We ran r2SCAN+D4 on discandium trisulfide (R3̄m, No. 166) and found that its computed VBM–CBM gap is 2.0 eV. In the lab, Sc2S3 (Fddd) shows a band gap of 2.8 eV.
When AgNb₃O₈ (C2/c, No. 15) is calculated with r²SCAN, the E_f is -2.6 eV atom⁻¹.
When sodalite-type zinc monoxide is calculated with r²SCAN, the volume is 14 A^3/atom. Experimentally, ZnO (P63mc) has a volume of 11.90 Å³/atom (293 K, diffraction).
When CdIn2SnN4 (I-42m) is calculated with r2SCAN+rVV10 (remark: with spin-orbit coupling), the formation energy with respect to competing phases is 52 meV atom⁻¹.
When RuPtGa3 (I4mm) is calculated with r²SCAN, the computed VBM–CBM gap is 0.0 eV.
When Tl₂Sc₆Sb₃Se₆ (P3̄1m, No. 162) is calculated with r²SCAN, the computed VBM–CBM gap is 0.0 eV.
We ran r²SCAN on Co₃Ga₄ (Cmmm, No. 65) and found that its maximum on-site magnetic moment is 0.70 μ_B, its spontaneous magnetization is 0.02 T and its absolute spin polarisation at the Fermi level is 1 %.
We ran r²SCAN on Li₂CaMo₆Se₈ (P1, No. 1) and found that its volume is 21 A^3/atom.
We ran r²SCAN on La₃Ga₃V₂O₁₂ (Ia3̄d, No. 230) (remark: the magnetic order is undecided) and found that its maximum on-site magnetic moment is 1.54 μ_B, its spontaneous magnetization is 0.00 T and its energy change from FM to the most stable non-FM ordering is -1 meV per magnetic atom.
When the (213) surface of LiAl3 (I4/mmm) is calculated with r²SCAN, the work function Φ is 3.8 eV.
We ran r2SCAN+rVV10, against HSE06's band edges on hydrogen at an interstitial site in NaLiSnTe₂ (Pnma, No. 62) and found that its donor energy level below the bottom of the conduction band is 0.85 eV, its acceptor transition level relative to the valence band maximum is 0.73 eV, its trap depth of the deepest defect level, relative to the nearest band edge is 0.73 eV and its formation energy of H_i⁺ at the VBM is 1.04 eV.
We ran r²SCAN on K2ZnTe2 (Ibam) and found that its volume is 36 A^3/atom.
We ran r2SCAN+rVV10 on In32P31I (P-43m) and found that its elastic shear modulus is 23 GPa and its Young's modulus is 61 GPa.
When nickel at the copper position in LiCuBeSnS₄ (I4̄, No. 82) is calculated with the study of a defect (r2SCAN, along one configuration coordinate), the width of the acceptor-related luminescence band at room temperature is 0.27 eV and the Huang–Rhys parameter S of the defect center is 5.8.
When Lu₃ThV₄O₁₂ (Pm, No. 6) is calculated with r²SCAN, the maximum on-site magnetic moment is 1.72 μ_B, the spontaneous magnetization is 0.00 T, the absolute spin polarisation at the Fermi level is 0.00 % and the energy change from FM to the most stable non-FM ordering is -12 meV per magnetic atom.
We ran r²SCAN on SmPaO₄ (Fd3̄m, No. 227) and found that its elastic shear modulus is 92 GPa and its Young's modulus is 239 GPa.
When La₃InTe₂ (Immm, No. 71) is calculated with r2SCAN+rVV10, the elastic shear modulus is 27 GPa and the Young's modulus is 70 GPa.
When Co₃PtC (Pm3̄m, No. 221) is calculated with r²SCAN, the E_f is 0.1 eV atom⁻¹.
When Mg₃Rh₄Pd₂Ga₂Sb (I4/mmm, No. 139) is calculated with GGA-PBEsol, the volume is 15 A^3/atom.
We ran r²SCAN on NaPrBiScO₆ (Pc, No. 7) and found that its volume is 13 A^3/atom.
When a (102)-oriented surface of Ba₂MgTe₃ (Pnma, No. 62) is calculated with r²SCAN, the specific surface energy is 0.5 J/m².
When Cu₃NbO₄ (I4̄2m, No. 121) is calculated with HSE, the computed minimum vertical gap between the valence and conduction bands is 1.44 eV.
We ran r²SCAN on Hf₄TaIr₂Cu₃Al₂Sn₃ (C2, No. 5) and found that its incompressibility is 137 GPa.
When Ca₁₀Ti₉H₄O₂₆ (Pm, No. 6) is calculated with r²SCAN, the elastic shear modulus is 70 GPa and the Young's modulus is 179 GPa.
When Zn2AlO3F (P41) is calculated with r²SCAN, the net magnetic moment μ is 0.0 μB per atom.
We ran r²SCAN on a (001)-oriented surface of Rb₂GeBr₄ (Pnma, No. 62) and found that its E_vac − E_VBM is 5.3 eV.
We ran r2SCAN+rVV10 on Zr5Te4 (I4/m) and found that its E_f is -1.0 eV atom⁻¹.
We ran r²SCAN on Cs₂Ti₆O₆N₃ (P2₁/c, No. 14) and found that its volume is 13 A^3/atom.
When BaMg₃GeN₄ (I4/m, No. 87) is calculated with r2SCAN+U ΔSCF, scaled to measurement, the estimated lowest 4f→5d absorption energy of Ce³⁺ is 2.20 eV.
When half-Heusler titanium cobalt antimonide (F4̄3m, No. 216) is calculated with r2SCAN+rVV10, the incompressibility is 159 GPa.
We ran r2SCAN+U+rVV10 on CuAl2Si4O12 (C2) and found that its E_f is -2.9 eV atom⁻¹.
When the (0001) surface of V2Cd2C (P-3m1) is calculated with r²SCAN, the specific surface energy is 0.3 J/m².